Within HSE, Tl$_2$LiIrCl$_6$ in I4/m, No. 87 is found to have a theoretical minimum vertical band gap of 2.960 eV, a m$_h$* (harmonic average over directions) of 1.567 m₀, a polycrystalline shear modulus in the Voigt-Reuss-Hill approximation of 6.76 GPa, an E$_{Hill}$ of 18.59 GPa, a C$_{11}$ of 45.36 GPa and a C$_{12}$ of 14.29 GPa. Within RS-DDH, GaAl3N4 in P-43m (-0.75% biaxial strain in the (001) plane) is found to have a theoretical minimum vertical band gap of 5.003 eV. When GaAl3N4 (alloy, P63mc) is measured, the band gap is 5.2 eV (film, doped, 295 K, photoluminescence). Within HSE06+D3, H$_2$AlI$_5$ in P1, No. 1 is found to have a theoretical minimum vertical band gap of 4.650 eV. Within rev-vdW-DF2, HfSnS$_3$Se in Cm, No. 8 is found to have a theoretical minimum vertical band gap of 1.114 eV. LiNbSO$_6$ in R3, No. 146 was studied in HSE, where its theoretical minimum vertical band gap equals 4.181 eV. Within LDA, zircon LuVO$_4$ is found to have a theoretical minimum vertical band gap of 2.920 eV. In experiments on it, the band gap is 3.8 eV (single crystal). Within r2SCAN+D3(BJ), 3R-MoSe$_2$ (uniaxially strained by -2% along [11$\bar{2}$0]) is found to have a theoretical minimum vertical band gap of 1.631 eV. Experiment gives unstrained MoSe2 (P63/mmc) a smallest direct gap of 1.55 eV (single crystal, 300 K, A exciton transition energy, exciton binding not added, piezoreflectance). BaSb2Al2O7 in R32 (+1.2% uniaxial strain along [11-20]) was studied in TPSSh, where its theoretical minimum vertical band gap equals 4.397 eV. 2H-SiGe (pressure: 1 GPa) was studied in WC, where its theoretical minimum vertical band gap equals 0.411 eV. Mg$_2$SiO$_4$ in P$\bar{3}$m1, No. 164 (+1% (0001) biaxial strain) was studied in DSH, where its theoretical minimum vertical band gap equals 8.709 eV. Measurements on unstrained Mg2SiO4 (forsterite, olivine, Pnma) find a band gap of 8.8 eV (approximate). scheelite ScVO$_4$ (+1.5% (001) biaxial strain, out-of-plane dimension fixed) was studied in r2SCAN+rVV10, where its theoretical minimum vertical band gap equals 2.744 eV. In experiments on unstrained ScVO4 (I41/amd), the optical gap is 3.49 eV (77 K, lowest band of the luminescence excitation spectrum). Within HSE, KLaO$_2$ in P6$_3$/mmc, No. 194 is found to have a theoretical minimum vertical band gap of 5.307 eV.